Calculated properties

Ni2OSBr2 (Pmm2), at 4.5 GPa
functional: rev-vdW-DF2
total magnetic moment per atom: 0.07 μB/atom

SrRuO3 (I4/mcm)
functional: DFT-PBEsol
total magnetic moment per atom: 0.35 μB/atom
measured: SrRuO3 (orthorhombic perovskite, Pnma): saturation moment per atom 0.32 μB (single crystal, magnetization)

Rb2FeSe2O6 (R-3m)
functional: DFT-r2SCAN
total magnetic moment per atom: 0.00 μB/atom

FePd (R3̄m), (101̄1)-layered antiferromagnetic order
functional: DFT-PBEsol
total magnetic moment per atom: 0.00 μB/atom
measured: Fe0.5Pd0.5 (alloy, Fm-3m): saturation moment per atom 1.586 μB

TaVS₈ (P422), same cell size and shape as TaNbS₈
functional: DFT-PBEsol
remark: doubtful
total magnetic moment per atom: 0.02 μB/atom

CoCu (P4/nmm)
functional: DFT-PBE
total magnetic moment per atom: 0.75 μB/atom

MnFePd₃Co₃ (P2/m), +4.5% (010) biaxial strain
functional: DFT (LDA)
total magnetic moment per atom: 1.52 μB/atom

Fe₄PtNi₃ (C2/m), (001) plane strained biaxially by +2%, remaining dimensions unchanged
functional: DFT-PBEsol
total magnetic moment per atom: 1.61 μB/atom